DFT results

| compound | symmetry | system | functional | remark | result | observed |
|---|---|---|---|---|---|---|
| iron nickel boride (Fe3NiB4) | No. 6 | under biaxial strain of +1.6% in the (010) plane | PET-OMat-S (machine-learned potential) | - | energy relative to the unstrained structure 4.997 meV per atom; ⟨σ_∥⟩ (tension positive) 6.206 GPa | - |
| indium aluminum oxide (InAlO3) | No. 161 | - | PBE | - | D_calc 5.981 g/cm^3; mean nearest-neighbour distance 1.950 Å; a 5.197 Å; unit-cell parameter c 13.52 Å; average distance from the In site to its 6 nearest neighbors 2.212 Å | - |
| TaNbGe4 | F222 | - | r²SCAN+rVV10 | - | average DOS within approximately ±0.2 eV of the Fermi level 0.312 states/eV per atom | - |
| AlBN2 | R3m | +1% biaxial strain in the (0001) plane, other dimensions held | GW (G0W0@PBE) | - | calculated smallest valence-to-conduction band gap at the same k-point 5.522 eV | - |
| intermetallic CaLi5 | No. 191 | - | PBEsol | - | average DOS within approximately ±0.2 eV of the Fermi level 0.600 states/eV per atom | - |
| lithium cadmium antimonide (Li2CdSb) | No. 225 | - | PBE | doubtful: it includes the strain energy of another functional's geometry | formation energy per atom -0.40 eV/atom | - |
| vanadium disulfide | No. 58 | - | MACE-MPA-0 (machine-learned potential) | - | ΔE (vs. P42/mnm phase) -17.85 meV per atom | - |
| KCeTiO4 | P4/nmm | - | MACE-MPA-0 (machine-learned potential) | - | average volume per atom 14.5 A^3/atom | - |
| ordered Hf0.75Zr0.25O2 | No. 25 | under biaxial strain of +1.6% in the (100) plane | HSE06@PBE | - | calculated band gap E_g 6.31 eV | - |
| potassium scandium ruthenium oxide (KScRu2O6) | No. 123 | - | MACE-MPA-0 (machine-learned potential) | - | lowest zone-centre optic mode frequency (negative when imaginary) -227.0 cm⁻¹ | - |
| ruthenium cobalt nickel silicide (RuCo2Ni2Si10) | No. 107 | under biaxial strain of -2.25% in the (001) plane | PBE | - | average DOS within approximately ±0.4 eV of the Fermi level 0.282 states/eV per atom | - |
| hafnium niobium carbide (HfNb4C5) | No. 166 | - | PW91 | - | average DOS within approximately ±0.2 eV of the Fermi level 0.261 states/eV per atom | - |
| Sn4C3Ge | No. 156 | under biaxial strain of -1.2% in the (11-20) plane | rev-vdW-DF2 | - | average DOS within approximately ±0.2 eV of the Fermi level 0.219 states/eV per atom; energy relative to the unstrained structure 3.213 meV per atom; ⟨σ_∥⟩ (tension positive) -1.965 GPa | - |
| intermetallic FePd2Pt | No. 47 | ε_[010] = +0.8%, uniaxial | EAM (force field) | - | average volume per atom 13.9 A^3/atom | - |
| intermetallic AgCu2Sn | No. 6 | ε_[001] = +3.6%, uniaxial | r²SCAN | - | average DOS within approximately ±0.2 eV of the Fermi level 0.223 states/eV per atom; uniaxial normal stress (compression negative) 1.832 GPa | - |
| NaCsGeH6 | No. 216 | - | PET-MAD-S 1.6 (machine-learned potential) | - | formation energy per atom 0.05 eV/atom | - |
| Ge9Si | I-4m2 | - | PBEsol | - | formation energy per atom 0.01 eV/atom | - |
| rhombohedral potassium niobate | No. 160 | - | PBE | - | a 5.727 Å; unit-cell parameter c 7.058 Å; D_calc 4.473 g/cm^3; mean nearest-neighbour distance 2.058 Å; minimum distance from O to its nearest neighbors 1.880 Å; longest O bond length in the first coordination shell 1.880 Å | KNbO3 (orthorhombic, Amm2): density 4.617 g/cm³ |
| ordered WS0.5Se1.5 | - | isolated sheet | PBE | doubtful | VBM depth below vacuum 5.05 eV | - |
| Mg3Zn5O8 | C2 | - | HSE06@PBE | - | calculated smallest valence-to-conduction band gap at the same k-point 3.407 eV | - |
| costibite CoSbS | Pmn21 | - | PBEsol | - | a 3.583 Å; b-axis length 4.787 Å; unit-cell parameter c 5.755 Å; D_calc 7.158 g/cm^3; mean nearest-neighbour distance 2.316 Å; minimum distance from S to its nearest neighbors 2.246 Å | a = 3.608, b = 4.873, c = 5.852 Å (diffraction, on the paper's own axes), density 6.87 g/cm³ (marcasite type, 298 K, ordered, mineral costibite, X-ray density) |
| SnSi3O8 | C2/m | -2% biaxial strain in the (010) plane | r²SCAN | - | longest Sn bond length in the first coordination shell 2.004 Å; ε_⊥ (normal to the (010) plane) 1.228 % | - |
| Pb6S3Se2Te | P4/mmm | - | TPSS | - | average volume per atom 29.1 A^3/atom | - |
| lanthanum yttrium oxide | No. 156 | - | PBE0@PBE | - | calculated band gap E_g 6.67 eV | - |